How well do first-principles methods describe C32H22O2 (P21/c)?

Volume
- lab: 9.72 Å³/atom (93 K, diffraction)
- calculated, r2SCAN+D3(BJ): 9.357 Å³/atom
- calculated, HSE06+D3: 9.636 Å³/atom